Calculated properties

* zinc-blende CdSe (space group F-43m): B3LYP elastic constant C33 58.5 GPa, elastic constant C44 24.0 GPa, elastic constant C66 24.0 GPa
* CaB3O3(OH)5·4H2O (space group P21/c): AM05 (remark: it relaxed far from the starting structure) elastic constant C33 49.8 GPa, elastic constant C44 23.9 GPa, elastic constant C66 19.5 GPa
* eta-Ni3Ti: HSEsol elastic constant C33 422 GPa, elastic constant C44 98.9 GPa, elastic constant C66 124 GPa
* γ-CuBr: r2SCANh elastic constant C33 56.1 GPa, elastic constant C44 17.0 GPa, elastic constant C66 17.0 GPa; vs measured: C44 14.7 GPa
* Al (space group Fm-3m): optB86b-vdW elastic constant C33 113 GPa, elastic constant C44 31.3 GPa, elastic constant C66 31.3 GPa; vs measured: C44 28.4 GPa (cubic, single crystal)
* D88 Ti5Si3: rVV10 elastic constant C33 269 GPa, elastic constant C44 90.7 GPa, elastic constant C66 83.7 GPa; vs measured: C33 268 GPa (hexagonal Ti5Si3, 298 K), C44 93 GPa (hexagonal Ti5Si3, 298 K), C66 89.3 GPa (single crystal, rectangular parallelepiped resonance)
* ScAlO3 perovskite (space group Pnma): r2SCAN+D3 elastic constant C33 419 GPa, elastic constant C44 131 GPa, elastic constant C66 172 GPa
* InSb: r2SCAN+D3 elastic constant C33 65.5 GPa, elastic constant C44 30.2 GPa, elastic constant C66 30.2 GPa; vs measured: C44 30.2 GPa (cubic ZnS structure)
* chalcopyrite-type ZnSiP2: AM05 elastic constant C33 141 GPa, elastic constant C44 72.3 GPa, elastic constant C66 70.7 GPa
* HoMnO3 (space group P63cm): B3LYP elastic constant C33 330 GPa, elastic constant C44 105 GPa, elastic constant C66 63.8 GPa
* B1 CsH: PBE+D3 elastic constant C33 25.1 GPa, elastic constant C44 5.5 GPa, elastic constant C66 5.5 GPa
* alpha-BiB3O6 (space group #5): optB86b-vdW elastic constant C33 125 GPa, elastic constant C44 17.9 GPa, elastic constant C66 70.9 GPa